Simulation summary

Compound	Space group	Case	Functional	Remark	Result	lab value
VC2	P6/mmm	on the lattice of VB2	MACE-MPA-0 (machine-learned potential)	without LO-TO splitting	highest-frequency Γ mode without LO–TO splitting 271 1/cm	-
trigonal Cd6S3SeTe2	P3m1, trigonal	+3% biaxial strain in the (11-20) plane	LDA	-	total energy per atom referenced to zero strain 11.77 meV per atom; average in-plane stress (tensile positive) 2.387 GPa	-
zinc blende gallium(III) nitride	F-43m, cubic	on the lattice of AlN	GW (G0W0@PBE)	-	calculated VBM–CBM gap 3.59 eV	unstrained GaN (zincblende, F-43m): band gap = 3.3 eV (0 K, direct)
rhombohedral Bi2RuFeO6	R3, rhombohedral	-0.5% biaxial strain in the (0001) plane	PBEsol	-	length of lattice vector a 5.590 Å; lattice parameter c 13.41 Å; density 9.207 g cm⁻³; avg. NN distance rNN 2.065 Å; d_min(Fe–first shell) 1.967 Å; longest Fe bond length in the first coordination shell 2.103 Å	-
3C-SiC	F-43m	-	Tersoff (force field)	-	V/N 10.1 A^3/atom	volume = 10.35 Å³/atom (diffraction)
trigonal Zn6SeTe5	P3m1, trigonal	-2% uniaxial strain along [1-100]	PBEsol	-	calculated smallest valence-to-conduction band gap at the same k-point 0.601 eV	-
SnWO5	Pmn21	-3% uniaxial strain along [100]	PET-OMat-S (machine-learned potential)	doubtful	total energy per atom referenced to zero strain 11.03 meV per atom; σ (uniaxial, tension positive) -8.030 GPa	-
CdSe	-	sheet	HSE06	-	calculated VBM–CBM gap 1.18 eV	-
zinc blende indium(III) phosphide	F-43m, cubic	+0.5% biaxial strain in the (001) plane	PBEsol	-	calculated VBM–CBM gap 0.29 eV	unstrained InP (zincblende, F-43m): band gap = 1.42 eV
ordered SnSe0.5S1.5	-	sheet	HSE06@PBE	-	E_vac − E_VBM 7.02 eV	-
tetragonal LuTiO2S	P4/mmm, tetragonal	-	MACE-MPA-0 (machine-learned potential)	-	lowest ω_opt(Γ) (< 0 if imaginary) -206.3 1/cm	-
tetragonal ordered YSc0.5In0.5N2	I4/mmm, tetragonal	-1% biaxial strain in the (110) plane	PBE	-	V/N 13.4 A^3/atom	-
cubic Al3Fe	Pm-3m, cubic	-1.2% biaxial strain in the (110) plane	rev-vdW-DF2	doubtful	DOS within ~0.2 eV of EF 0.710 states/eV per atom; Fermi velocity averaged over the Fermi surface 3.777 10⁵ m/s; total energy per atom referenced to zero strain 3.267 meV per atom; average in-plane stress (tensile positive) -3.203 GPa	-
monoclinic YScN2	C2/m, monoclinic	-	PET-OMAD-S (machine-learned potential)	-	lowest ω_opt(Γ) (< 0 if imaginary) 153.8 1/cm	-
tetragonal Nb5Ge3	I4/mcm, tetragonal	-3% biaxial strain in the (110) plane	CHGNet 0.3.0 (machine-learned potential)	-	V/N 16.8 A^3/atom	-
BiLiOS	P4/nmm	-	LDA	-	V/N 15.6 A^3/atom	-
trigonal HfZrTaO6	P3m1, trigonal	-	PBE	-	density 9.288 g cm⁻³; avg. NN distance rNN 2.177 Å; length of lattice vector a 3.577 Å; lattice parameter c 8.820 Å; average nearest-neighbor distance at the 8-coordinate Ta site 2.172 Å	-
germanium monoselenide	-	sheet, +0.8% uniaxial strain along a shortest lattice vector	WC	-	CBM depth below vacuum 3.48 eV	-
YInBN3	I4mm	-	mBJ	doubtful	directionally averaged hole effective mass (harmonic mean) 0.731 m_e	-
WMo2	P-3m1	-	PBE	-	DOS within ~0.2 eV of EF 0.819 states/eV per atom	-
rhombohedral Lu2Mn17C3	R-3m, rhombohedral	-	PBE	-	ΔEf -0.11 eV atom⁻¹	-
monoclinic ordered Ge0.5Si2.5N4	Pm, monoclinic	-	GFN1-xTB (tight binding)	-	directionally averaged hole effective mass (harmonic mean) 1.848 m_e	-
zinc-blende BP	F-43m	-	WC	-	V/N 11.7 A^3/atom	volume = 11.77 Å³/atom (diffraction)
GaAl3P2As2	Pm	+0.8% uniaxial strain along [001]	PBEsol	-	length of lattice vector a 6.822 Å; b-axis lattice constant 3.928 Å; lattice parameter c 6.875 Å; density 3.472 g cm⁻³; avg. NN distance rNN 2.394 Å; d_min(P–first shell) 2.375 Å	-
tetragonal rutile vanadium dioxide	-	-2.4% biaxial strain in the (001) plane	revTPSS	-	magnetization M 0.33 μ_B/atom	-
tetragonal Sr2Mg3As2O2	I4/mmm, tetragonal	-	PBEsol	-	K0 65 GPa	-
cubic magnesia	Fm-3m, cubic	-0.8% biaxial strain in the (111) plane	PBEsol	-	total energy per atom referenced to zero strain 1.494 meV per atom; average in-plane stress (tensile positive) -3.227 GPa	-
trigonal CuCd2Zn5O8	P3m1, trigonal	-	PBEsol	-	V/N 12.7 A^3/atom	-
CaBe2Ge2-type LaNi2As2	-	-3.6% biaxial strain in the (001) plane, other dimensions held	PBE	-	avg. NN distance rNN 2.521 Å; d_min(Ni–first shell) 2.357 Å; longest Ni bond length in the first coordination shell 2.395 Å	-
orthorhombic Ge3CO8	Cmmm, orthorhombic	on the lattice of Si3CO8	revPBE+D3(BJ)	-	calculated VBM–CBM gap 2.09 eV	-
trigonal CaMg2Sb2	P-3m1, trigonal	-	PBE	-	length of lattice vector a 4.688 Å; lattice parameter c 7.584 Å; density 3.822 g cm⁻³; avg. NN distance rNN 2.951 Å	a = 4.66, c = 7.58 Å (Al2CaSi2 type, X-ray diffraction), density = 3.95 g/cm³ (Al2CaSi2 type, direct density measurement)
monoclinic HfSi2GeO8	Pm, monoclinic	-	PBEsol	-	average electron effective mass 0.64 m_e	-